Computed values

monoclinic niobium diarsenide in #12, under biaxial strain of +2.4% in the (001) plane, other dimensions fixed by PBE0 (remark: doubtful) → computed band-gap energy 0.50 eV; vs measured: unstrained NbAs2 (C2/m): band gap 0 eV (a metal, no gap)
Al5Ga2P6As in R3m by HSE06 hybrid DFT → computed band-gap energy 2.05 eV
orthorhombic Cr<sub>4</sub>Hf<sub>2</sub>MoTa in #47 by HSE06 hybrid DFT → computed band-gap energy 0.00 eV
monoclinic strontium iron niobate in #12, uniaxially strained by +1.2% along [010] by DFT (PBEsol) (remark: not the ground state) → computed band-gap energy 0.00 eV; vs measured: unstrained Sr2FeNbO6 (cubic double perovskite, Fm-3m): band gap 2.06 eV